Crystal  Symmetry  Case  measured  Theory  Remark  Result
Cs4NiPtAs4  C2/m, monoclinic  -  -  HSE06 hybrid DFT  -  formation energy -0.57 eV per atom
Ba2SrNdRu2Ta2O12  P42/nnm  -  -  r2SCAN meta-GGA  4f moments left out; the magnetic order is undecided  largest atomic moment 0.32 μB; magnetisation 0.04 T; size of the spin polarisation at Fermi level 100 %; lead of parallel spins over the best other order 1.9 meV per magnetic atom
CsTlSr2TiNb2O10  Cc  -  -  r2SCAN meta-GGA  -  magnetic moment 0.00 μB per atom
K5As4  C2/m, monoclinic  -  -  GGA-PBEsol  -  bulk modulus 19 GPa
cubic SrTiO3  -  (1 0 0) facet  SrTiO3 (cubic perovskite, Pm-3m): ionisation energy 7.5 eV ((001) face, photoelectron spectroscopy)  r2SCAN meta-GGA  -  ionization energy 4.22 eV
NdMo6O2S6  R-3, rhombohedral  (11-20) facet  -  RPBE  -  adsorption energy of H by RPBE 0.16 eV
AcRuGe  P4/nmm  -  -  r2SCAN meta-GGA  -  volume 24.1 Å³ per atom
Sm2CoHfO6  P2_1/c, monoclinic  -  -  r2SCAN+U+rVV10  -  shear modulus 71 GPa; Young's modulus 188 GPa